First-principles data

trigonal ordered InSe0.5S0.5 (P3m1), nanosheet, 2L
functional: HSE06@PBE
ionization energy: 6.18 eV

3R-molybdenum disulphide (R3m), nanosheet, 2L
functional: DFT-LDA
remark: doubtful
ionization energy: 5.63 eV
lab value: MoS2 (2H monolayer, P63/mmc): ionisation energy 6.02 eV (monolayer, UPS)